Simulation summary

Formula & Symmetry & System & Theory & Remark & Calculated electronic band gap [eV] & experimental value \\
\hline
monoclinic K$_2$SnCl$_6$ (potassium hexachlorostannate) & P2$_1$/c & +2.4% biaxial strain in the (010) plane, other dimensions held & DFT (PBEsol) & - & 2.96 & - \\
trigonal Sn$_2$Si$_5$Ge & P3m1 & +1% uniaxial strain along [11-20], other dimensions held & DFT (PBE) & - & 0.00 & - \\
CdZnTe2 & R3m & -1% uniaxial strain along [11-20] & DFT (PBE) & - & 0.59 & - \\
Cd8SSe7 & Pm & +4.5% shear strain between [100] and [010] & HSE06@PBE & - & 1.49 & - \\
tetragonal GeSiO$_4$ & I4$_1$md & - & HSE06@PBE & - & 5.32 & - \\
SnRuSr₂O₆ & P4/mmm, no. 123 & - & rVV10 & - & 0.00 & - \\
rhombohedral TlAlPAs & R3m & - & SCAN & - & 0.39 & - \\
trigonal Mg$_2$SSe & P3m1 & - & HSE06@PBE & - & 3.76 & - \\
trigonal In$_2$Ga$_3$AlN$_6$ & P3m1 & - & PBE0@PBE & - & 2.47 & - \\
MgZn3S3Se & Pm & - & revPBE & - & 2.05 & - \\
In4AlAs5 & R3m & on the lattice of In4AlP5 & DFT-LDA & - & 0.60 & - \\
SnAl2 & Immm & - & WC & - & 0.00 & - \\
InGaO3 & R3c & -1% biaxial strain in the (10-10) plane & DFT (PBEsol) & - & 1.74 & unstrained InGaO3 (β-Ga2O3 type, C2/m): band gap = 3.3 eV (approximate) \\
t-zirconia & - & +1.2% biaxial strain in the (001) plane & HSE06@PBE & - & 5.81 & unstrained ZrO2 (tetragonal, P42/nmc): band gap = 5.8 eV \\
monoclinic CaSn$_2$CdO$_4$ & Pm & at 1.5 GPa & DFT (PBE) & - & 1.07 & - \\
tetragonal K$_2$SbNbO$_6$ & P4/mmm & - & PBE0@PBE & - & 2.92 & - \\
trigonal In$_2$GaAl$_5$N$_8$ & P3m1 & +1.6% biaxial strain in the (0001) plane & PBE+D3 & - & 1.09 & - \\
trigonal Si$_3$Ge$_2$Sn & P3m1 & +1% uniaxial strain along [0001], other dimensions held & r2SCAN+rVV10 & doubtful: so small a gap may close between the k-points & 0.07 & - \\
monoclinic Hf$_3$ZrS$_5$Se$_3$ & Pm & +1.5% uniaxial strain along [100] & HSE06 hybrid DFT & - & 1.21 & - \\
monoclinic IrNi$_7$Si$_8$ & Cm & at 4 GPa & DFT (PBE) & - & 0.00 & - \\
tetragonal PbZrO$_2$Br$_2$ & P4mm & - & PBE+rVV10L & - & 1.84 & - \\
orthorhombic SnTiO$_3$ & Imma & - & HSE06 hybrid DFT & - & 1.51 & SnTiO3 (R-3): band gap = 1.82 eV (powder, diffuse reflectance) \\
Mg$_2$ZnCl$_6$ & - & sheet & DFT (PBEsol) & - & 4.66 & - \\
orthorhombic KNaNiF$_4$ & Fmm2 & -1.5% biaxial strain in the (001) plane, other dimensions held & DFT (PBE) & - & 1.83 & - \\
orthorhombic IrPdSi$_2$ & Pmm2 & - & DFT (PBE) & - & 0.00 & - \\
monoclinic Mg$_{10}$TlAl & C2 & on the lattice of Mg10TlIn & PBE+D3(BJ) & - & 0.00 & - \\
chalcopyrite cadmium tin phosphide & I$\bar{4}$2d & - & r2SCAN meta-GGA & - & 0.84 & band gap = 1.17 eV \\
orthorhombic GeTi$_2$O$_6$ & C222 & - & HSE06 hybrid DFT & - & 5.36 & - \\
cubic CsTlF$_3$ & Fm$\bar{3}$m & - & HSE06@PBE & - & 3.26 & - \\
orthorhombic SrTiO$_3$ (strontium titanate) & Amm2 & - & DFT (PBEsol) & - & 1.86 & SrTiO3 (perovskite, Pm-3m): band gap = 3.26 eV \\
orthorhombic Ga$_2$B$_4$N$_3$P$_3$ & Amm2 & - & PBEsol+D3(BJ) & - & 0.59 & - \\
tetragonal NbAs (niobium arsenide) & I4$_1$md & +3% uniaxial strain along [100] & DFT (PBE) & - & 0.00 & unstrained NbAs (I41md): band gap = 0 eV (a metal, no gap) \\